Calculations on CsCdAuS2 (Cmme) with r2SCAN yield a volume of 29 Å³ per atom. As measured, it has a volume of 27.93 Å³/atom (diffraction).

Calculations on Mg7Si4O14(OH)2 (C2) with HSE06 yield an isotropic shear modulus of 92.9 GPa, an isotropic Young's modulus of 229 GPa and an isotropic Poisson's ratio of 0.233.